First-principles data

orthorhombic SnWO5 (Pmc21) was studied in GLLB-SC, where its calculated lowest direct bandgap equals 4.907 eV.

hexagonal AlB3N2P2 (P-6m2) (same cell size and shape as GaB3N2P2) was studied in r2SCAN+rVV10, where its calculated lowest direct bandgap equals 0.260 eV.

4H-SiC (ε_[11-20] = -2%, uniaxial) was studied in LAK, where its calculated lowest direct bandgap equals 4.103 eV. Experiment gives unstrained SiC (cubic, F-43m) a smallest direct gap of 6.0 eV (300 K).

trigonal ZrSSe (P3m1) was studied in GW (G0W0 from PBE), where its calculated lowest direct bandgap equals 2.077 eV.

monoclinic Ru2GeSi (P21) (-1% biaxial strain parallel to (001)) was studied in PBEsol (remark: doubtful: the gap is so narrow that the bands may be crossed or inverted), where its calculated lowest direct bandgap equals 0.272 eV. Experimentally, unstrained RuSi0.5Ge0.5 (alloy, P213) has a band gap of 0.2 eV (electrical transport).

A two-dimensional structure of Sn2Ge2Se5S3 (ε_biax = +2.4% in plane) was studied in PBE, where its calculated lowest direct bandgap equals 0.603 eV.

Within PBE0, YScAlN3 (Amm2) (at 12 GPa) is found to have a calculated lowest direct bandgap of 2.235 eV.

trigonal Te (P3121) (+1.5% shear strain between [1-100] and [0001]) was studied in LDA (remark: doubtful: the gap is so narrow that the bands may be crossed or inverted), where its calculated lowest direct bandgap equals 0.033 eV. Measurements on unstrained Te (P3121) find a band gap of 0.33 eV (298 K).

Within HSE06, orthorhombic CdZnSeTe (Pmm2) is found to have a calculated lowest direct bandgap of 1.280 eV.

Within HSE06, ZnTe (F-43m) is found to have a calculated lowest direct bandgap of 1.995 eV. As measured, it has a band gap of 2.2 eV (sphalerite).

Within HSE06@PBE, orthorhombic Ta2O5 (Pbam) is found to have a calculated lowest direct bandgap of 4.758 eV. As measured, Ta2O5 (Amm2) has a band gap of 4.0 eV (powder, diffuse reflectance).

Within PBEsol, orthorhombic MgCdHF3 (Cmcm) (at 3 GPa) is found to have a calculated lowest direct bandgap of 4.687 eV.

rhombohedral CdZnSe2 (R3m) was studied in RPBE, where its calculated lowest direct bandgap equals 0.663 eV. In experiments on CdZnSe2 (alloy, F-43m), the band gap is 2.1 eV (experimental value quoted from Adachi's 2009 compilation).

Within PBE0@PBE, a two-dimensional structure of GeSb2Te4 is found to have a calculated lowest direct bandgap of 1.366 eV.

monoclinic HfZrO4 (Pc) (-3% biaxial strain parallel to (001)) was studied in HSE06@PBE, where its calculated lowest direct bandgap equals 6.047 eV.

Within PW91, trigonal MgCd4ZnS6 (P3m1) (+1.2% biaxial strain parallel to (10-10)) is found to have a calculated lowest direct bandgap of 1.268 eV.

cubic YF3 (Pm-3m) was studied in SCAN, where its calculated lowest direct bandgap equals 8.321 eV.

monoclinic BaHg2Si2Se7 (Pc) was studied in HSE06@PBE, where its calculated lowest direct bandgap equals 1.891 eV.

Within HSE06@PBE, β-Ga2O3 (ε_[010] = +3%, uniaxial) is found to have a calculated lowest direct bandgap of 3.512 eV. In the lab, unstrained Ga2O3 (β, C2/m) shows a smallest direct gap of 4.9 eV (ARPES).

cubic ScAl3N4 (Pm-3m) was studied in LDA, where its calculated lowest direct bandgap equals 1.951 eV.

B2Al5As5Sb2 (R3m) was studied in LDA, where its calculated lowest direct bandgap equals 1.058 eV.

Within PBEsol, rhombohedral perovskite AlLaO3 is found to have a calculated lowest direct bandgap of 3.977 eV. When it is measured, the band gap is 5.6 eV (perovskite).

monoclinic SnGeSiN4 (Pm) (ε_[100] = -0.5%, uniaxial) was studied in HSE06@PBE, where its calculated lowest direct bandgap equals 3.008 eV.

Within HSE06@PBE, monoclinic Pb3GeO4 (Cm) (same cell size and shape as Sn3GeO4) is found to have a calculated lowest direct bandgap of 2.479 eV.

Within PBE0@PBE, tetragonal CdZn2S3 (I-4m2) (+2% biaxial strain parallel to (001)) is found to have a calculated lowest direct bandgap of 3.233 eV.

Within PBE, rhombohedral NaH6TeO6F (R3) (uniaxially strained by -2.4% along [0001], zero transverse strain) is found to have a calculated lowest direct bandgap of 3.816 eV.

A two-dimensional structure of ZrSnS4 (same cell size and shape as TiSnS4) was studied in HSE06 (remark: doubtful: the step to a band edge, which was taken from another method's bands, may not hold here), where its calculated lowest direct bandgap equals 1.902 eV.

cubic ScB3N4 (P-43m) was studied in PBEsol, where its calculated lowest direct bandgap equals 3.501 eV.

Within rSCAN, hexagonal SnC (P63mc) (uniaxially strained by -2.4% along [1-100], zero transverse strain) is found to have a calculated lowest direct bandgap of 1.188 eV.

Within HSE06+D4, monoclinic In2GaAlO6 (Cm) (+2% biaxial strain parallel to (001)) is found to have a calculated lowest direct bandgap of 2.847 eV.

orthorhombic BC2N (Pmm2) (uniaxially strained by +4.5% along [010], zero transverse strain) was studied in HSE06@PBE, where its calculated lowest direct bandgap equals 2.515 eV.

monoclinic Pb2SSe (P2/m) (+1% biaxial strain parallel to (010)) was studied in HSE06, where its calculated lowest direct bandgap equals 0.752 eV. In experiments on unstrained PbS0.5Se0.5 (alloy, Fm-3m), the band gap is 0.33 eV (300 K).